PET-MAD-S 1.6 (machine-learned potential) gives Hf2RuPdBi2 (space group I-42d) a volume of 22 Å³/atom.
r2SCAN gives La2Y3LuO9 (space group P3m1) (-1.2% uniaxial strain along [0001]) a volume of 14 Å³/atom.
r2SCAN predicts that Pt2Al3 (space group P-3m1) has a volume of 16 Å³/atom.
r2SCAN gives zircon-type LuCrO4 (no spin) a volume of 13 Å³/atom. In the lab, LuCrO4 (I41/amd) shows a volume of 12.71 Å³/atom (diffraction).
r2SCAN+D3(BJ) predicts that OF2 (space group Pnma) (at 6 GPa) (remark: doubtful) has a volume of 10 Å³/atom.
PBEsol gives Sn2C11Si (space group R3m) a volume of 9 Å³/atom.
HSE06 predicts that orthorhombic WO3 (space group Pbcn) (at 12 GPa) has a volume of 12 Å³/atom. When WO3 (P21/c) at ambient pressure is measured, the volume is 13.22 Å³/atom (diffraction).
r2SCAN gives NiLi6 (space group R-3m) a volume of 16 Å³/atom.
r2SCAN gives Zr6GeSb2 (space group P-62m) (P-62m order with 42% unlike pairs) a volume of 22 Å³/atom.
PBEsol gives Ru2IrO6 (space group P-3m1) (+0.8% biaxial strain in the (0001) plane) a volume of 9 Å³/atom.
r2SCAN gives ordered Cd0.2Hg0.6Zn0.2Te (space group R3m) a volume of 34 Å³/atom.
SevenNet-l3i5 (machine-learned potential) gives Mn4N (space group Pm-3m) a volume of 10 Å³/atom. In the lab, it shows a volume of 11.57 Å³/atom (diffraction).
HSE06 predicts that Zr2TiCo3Cu6 (space group Fmmm) (-0.8% biaxial strain in the (001) plane) has a volume of 13 Å³/atom.
rev-vdW-DF2 gives Zr2TiTaS8 (space group P-3m1) a volume of 21 Å³/atom.
HSE06 predicts that Ba2CoLiN (space group P4/mmm) has a volume of 24 Å³/atom.
r2SCAN predicts that Y2Cr2C3 (space group C2/m) (+1% biaxial strain in the (001) plane) has a volume of 14 Å³/atom.